DFT results

According to PBE+U, SrCaSn2O6 (P4/mmm) has a conduction-band effective mass of 0.19 mₑ.
According to PET-OMat-S+D3(BJ) (machine-learned potential), lutetium fluoride (P-3m1) (at 8 GPa) has a volume of 12.6 Å^3/atom.
At the CHGNet 0.3.0+D3(BJ) (machine-learned potential) level, alpha-lithium aluminate (R-3m) (+2.4% [1-100] uniaxial strain, lateral dimensions fixed) shows a frequency of the lowest Γ-point optical mode (negative values denote imaginary frequencies) of 227.2 cm^-1.
At the vdW-DF-cx level, rock-salt RbH (Fm-3m) (+1.5% biaxial strain in the (001) plane, other dimensions held) shows a computed electronic band gap of 2.97 eV. When unstrained RbH (Fm-3m) is measured, the band gap is 4.91 eV (powder, optical transmission).
At the HSE03 level, BaCa2F6 (P-3m1) (lattice fixed to that of SrCa2F6) shows a computed smallest valence-to-conduction band gap at the same k-point of 8.980 eV.
At the DFT-PBE level, strontium bromide (Fm-3m) (lattice fixed to that of SrCl2) shows a mean nearest-neighbor separation of 3.048 Å and an average distance from the Br site to its 4 nearest neighbors of 3.048 Å.
According to DFT-HSE06, ordered W0.5Mo0.5O3 (Pmm2) ((010) in-plane biaxial strain of +1.5%) has a computed electronic band gap of 1.19 eV.
According to DFT-PBE, Ru3C (Cmcm) (at 6 GPa) has a lattice parameter a of 2.746 Å, a lattice parameter b of 8.935 Å, a c-axis length of 7.537 Å, a ρ_calc of 11.32 g/cm^3, a mean nearest-neighbor separation of 2.089 Å and an average distance from the Ru site to its 2 nearest neighbors of 2.092 Å.
At the vdW-DF-C09 level, CsCl-type MgAg ((111) in-plane biaxial strain of -0.75%) shows a frequency of the lowest Γ-point optical mode (negative values denote imaginary frequencies) of 224.5 cm^-1.
At the DFT-PBEsol level, TaW (Cmmm) (remark: doubtful: it includes the strain energy of another functional's geometry) shows an enthalpy of formation of -0.06 eV per atom.
At the AM05 level, hexagonal close-packed cadmium ((0001) in-plane biaxial strain of -1%) shows a Fermi-surface average of v_F of 14.17 10⁵ m/s.
At the DFT-PBEsol level, ordered Sn0.25Ge0.125Si0.625 (Cm) (remark: without LO-TO splitting) shows a top zone-centre optical mode of 438 cm^-1.
According to PET-OMAD-S (machine-learned potential), Sc3Y2GaN6 (R3) (remark: without LO-TO splitting) has a top zone-centre optical mode of 643 cm^-1.
At the DFT-PBEsol level, CoAu2Cu (C2/m) ((100) in-plane biaxial strain of +1%) shows an electronic density of states near the Fermi level (within about 0.2 eV) of 1.029 states/eV per atom, a Fermi-surface average of v_F of 2.623 10⁵ m/s, a spin polarization near E_F of -72.69 %, a maximum atom-resolved spin moment of 1.709 μ_B, an energy difference ΔE with respect to the unstrained lattice of 2.292 meV/atom and a half-trace of the in-plane stress tensor (compression negative) of 2.581 GPa.
According to PET-MAD-S 1.6 (machine-learned potential), ordered AlP0.8As0.2 (Imm2) (-2% uniaxial strain parallel to [100]) has an energy difference ΔE with respect to the unstrained lattice of 3.297 meV/atom and an axial stress under uniaxial loading (tensile positive) of -2.545 GPa.
According to DFT-r2SCAN, Ag5CuSn2 (Pm) (-1% uniaxial strain along [010]) has a volume of 18.1 Å^3/atom.